First-principles data

CuGa2AsSe2 in Cm
functional: r²SCAN
volume: 22 Å³ per atom

LiMgRhGa in F-43m
functional: r²SCAN
volume: 14 Å³ per atom

TlCuHfSe3 in Cmcm
functional: r²SCAN
volume: 24 Å³ per atom

ReCu3Si8P12 in P1
functional: r²SCAN
volume: 18 Å³ per atom

TiNb4In in Cmmm
functional: PBEsol
volume: 18 Å³ per atom

MgTa2Ru3 in P-3m1
functional: r²SCAN
volume: 15 Å³ per atom

La2Ir2Be in C2/c
functional: r²SCAN
volume: 21 Å³ per atom

Bi15InV16O64 in I-4m2
functional: r²SCAN
volume: 14 Å³ per atom

YTi4N6 in C2/m
functional: r²SCAN
volume: 11 Å³ per atom

V5InC2 in Immm
functional: r²SCAN
volume: 12 Å³ per atom

GdY2Ni9 in R-3m
functional: r²SCAN
volume: 14 Å³ per atom

Pd2AgAl in I4/mmm
functional: r²SCAN
volume: 15 Å³ per atom

trilithium tantalate (Li3TaO4) in P2/c
functional: HSE06
volume: 9 Å³ per atom
experiment: Li3TaO4 (C2/c): volume = 9.43 Å³/atom (293 K, diffraction)

SrCd11Zn4S16 in I-42m
functional: r2SCANh
volume: 24 Å³ per atom

Ag2HgSnTe2Se2 in P1
functional: HSE06+D3
volume: 29 Å³ per atom

La5GeSe4 in I4/m
functional: r²SCAN
volume: 29 Å³ per atom

Ge4SeS3 in P-1
functional: r2SCAN+D4
volume: 22 Å³ per atom

InNb3O9 in P21
functional: r2SCAN+rVV10
volume: 12 Å³ per atom

stannite-type CuZn2InS4
functional: HSE06
volume: 21 Å³ per atom

CdInPSe in R3m
functional: r²SCAN
volume: 27 Å³ per atom

tetragonal YNbO4 in I41/a, no spin
functional: HSE06
volume: 12 Å³ per atom
experiment: YNbO4 (C2/c): volume = 12.22 Å³/atom (diffraction)

alpha-bismuth iron oxide
functional: HSE06
volume: 13 Å³ per atom
experiment: volume = 12.36 Å³/atom (296 K, diffraction)

K2Sn2S3 in I213
functional: r2SCAN+rVV10
volume: 31 Å³ per atom

CsSCN in Pnma
functional: r2SCAN+rVV10
volume: 25 Å³ per atom
experiment: volume = 26.31 Å³/atom (diffraction)